DFT results

With PBEsol, we obtain for Zn2SnSe4 (zinc tin selenide) (I-42m) a formation enthalpy of -0.50 eV atom⁻¹.
With PBE0-1/3, we obtain for Zn2Al2N2SO (Pm) (lattice parameters set to Zn2Ga2N2SO values) a calculated direct band gap of 3.370 eV.
Calculations on dimanganese nitride (Pnnm) with MS2 (remark: doubtful: it includes the strain energy of another functional's geometry) yield a formation enthalpy of -0.31 eV atom⁻¹.
Calculations on MgIrRuFeC (Pmmm) with HSE06 (remark: not the ground state) yield a bulk modulus of 208 GPa.
With PBEsol, we obtain for Al5GaP5As (Pmm2) (shear strain of +4.5% between the [001] and [010] directions) a directionally averaged hole effective mass (harmonic mean) of 0.315 mₑ, a strain energy per atom of 7.699 meV atom⁻¹ and a shearing stress of 2.637 GPa.
With r²SCAN, we obtain for Hg3Zn3S4Se2 (P3m1) (-1.5% uniaxial strain along [11-20]) (remark: doubtful: the gap is so narrow that the bands may be crossed or inverted) a calculated direct band gap of 0.141 eV.
Calculations on Cd4Mn6TeS3Se6 (Pm) (spins ferromagnetic) with r²SCAN yield a magnetic moment per atom of 1.50 μB/atom.
Calculations on paramelaconite (Cu4O3) with PBEsol yield a density of electronic states g(E) within roughly 0.4 eV on either side of the Fermi level of 0.447 states/eV per atom, a spin polarization near the Fermi level of 3.63 % and a maximum site-projected spin moment of 0.244 μ_B. Experimentally, it has an ordered moment of 0.46 μB (single crystal, for Cu, single-crystal neutron diffraction).
Calculations on In3AlN3As (Pm) with r²SCAN yield a mean atomic volume of 16.9 A^3/atom.
Calculations on Ca3SnGe5P6 (Cm) with SCAN yield a density of electronic states g(E) within roughly 0.4 eV on either side of the Fermi level of 0.096 states/eV per atom.
With LDA, we obtain for intermetallic FeRhAu (P4/nmm) a density of electronic states g(E) within roughly 0.2 eV on either side of the Fermi level of 1.037 states/eV per atom, a spin polarization near the Fermi level of -7.16 %, a maximum site-projected spin moment of 2.591 μ_B, a magnetocrystalline anisotropy energy (positive for an easy axis) of 0.148 meV atom⁻¹, a volumetric magnetocrystalline anisotropy Kmc (positive for easy axis, negative for easy plane) of 1.682 MJ/m³ and a mL (most magnetic element) of 0.075 μ_B.
With HSE06, we obtain for Li9NSe3 (Pm-3m) (lattice parameters set to Li9NS3 values) a calculated VBM–CBM gap of 3.18 eV.
With PET-MAD-S 1.6 (machine-learned potential), we obtain for intermetallic SrAu4Bi4 (I4/m) a mean atomic volume of 27.5 A^3/atom.
With MACE-MPA-0 (machine-learned potential), we obtain for CeCu2BiO2Se2 (P4mm) an isotropic shear modulus μ (Hill approximation) of 25.76 GPa, a VRH Young's modulus of 68.25 GPa, an elastic modulus C11 of 129.2 GPa, an elastic modulus C12 of 42.08 GPa, an elastic modulus C13 of 43.84 GPa and an elastic modulus C33 of 80.50 GPa.
With HSE06, we obtain for intermetallic LiSc4Ir2 (R-3m) a mean atomic volume of 19.1 A^3/atom.
Calculations on C2H8MnN2O4Te2 (P21/c) (at 8 GPa) with N12 (remark: doubtful) yield an effective mass of electrons of 0.68 mₑ.
Calculations on diiron carbide (I4/mcm) (P = 12 GPa) with LDA yield a magnetic moment per atom of 0.61 μB/atom. In the lab, Fe2C (ε) at ambient pressure shows a saturation moment per atom of 1.15 μB.
With evGW0@r²SCAN, we obtain for In2Ga5P6Sb (R3m) a calculated VBM–CBM gap of 0.97 eV.
With r²SCAN, we obtain for Ba3InO4F (I4/mcm) a calculated VBM–CBM gap of 3.78 eV.
Calculations on MgHg3S2Se2 (R-3m) with PBEsol yield a mean atomic volume of 20.9 A^3/atom.
Calculations on TiAu2 (I4/mmm) (+1.5% biaxial strain in the (110) plane) with PBEsol yield a strain perpendicular to the (110) plane of -0.903 %.
Calculations on TiMoP2 (titanium molybdenum phosphide) (P6_3/mmc) with r²SCAN yield a density of 5.785 g/cm3, a mean nearest-neighbour (NN) spacing of 2.466 Å, a unit-cell parameter a of 3.249 Å, a cell length c of 12.92 Å and an average of the 6 shortest interatomic distances from the Ti site of 2.495 Å.
Calculations on MnNiSi (manganese nickel silicide) (P6_3/mmc) with r²SCAN yield a magnetic moment per atom of 1.19 μB/atom. In the lab, MnNiSi (phase not stated) shows a saturation moment per atom of 0.837 μB (4.2 K, at 21.6 kOe).
Calculations on Nb7W6O30 (niobium tungsten oxide) (P3) with HSE06 yield a calculated VBM–CBM gap of 0.00 eV.